Compound, Space group, System, Functional, Result, expt.
trigonal BiBr2SbSe2, No. 156, -, r²SCAN+rVV10, magnetic moment 0.00 μB per atom, -
orthorhombic barium niobium oxide (BaNb2O5), No. 51, -, DFT (r2SCAN), formation energy -2.99 eV per atom, -
monoclinic GeInLiTe4, No. 7, -, hybrid DFT (HSE06), calculated least direct gap 1.67 eV, -
cubic Li-Nb-Co compound LiNbCo2, No. 225, NM calculation, DFT (r2SCAN), calculated band gap 0.00 eV, -
rhombohedral barium hafnium tin oxide (BaHf2SnO6), No. 160, -, DFT (r2SCAN), magnetic moment 0.00 μB per atom, -
SrZnBiSb, I4/mmm, -, r²SCAN+rVV10, calculated band gap 0.00 eV, -
berlinite (aluminum phosphate), -, -, DFT (r2SCAN), "electronic permittivity 2.32; lowest optical vibration at Γ 50 cm⁻¹; highest vibration at Γ, with the longitudinal shift 1245 cm⁻¹", "electronic permittivity 2.35 (along c, optical value quoted from Weber's handbook)"
CaAuH, P63/mmc, -, DFT (r2SCAN), formation energy -0.47 eV per atom, -
orthorhombic strontium zirconium oxide (Sr2ZrO4), No. 61, -, DFT (r2SCAN), "hole mass in the heaviest direction 12.56 mₑ; holes' distance to the next band at their edge 0.03 eV; electrons' least distance to the next band, among the states near their edge 0.00 eV; holes' least distance to the next band, among the states near their edge 0.00 eV; distance from the electrons' edge to the other spin's 0.00 eV; distance from the holes' edge to the other spin's 0.00 eV", -
LiZn4N3, P3m1, -, DFT (r2SCAN), magnetic moment 0.00 μB per atom, -
hexagonal Ta-Mo-Be-Sn compound Ta3Mo3BeSn2, No. 189, -, DFT (r2SCAN), volume 16.9 Å³ per atom, -
Pd3PbSnS2, R-3m, -, DFT (r2SCAN), volume 20.4 Å³ per atom, -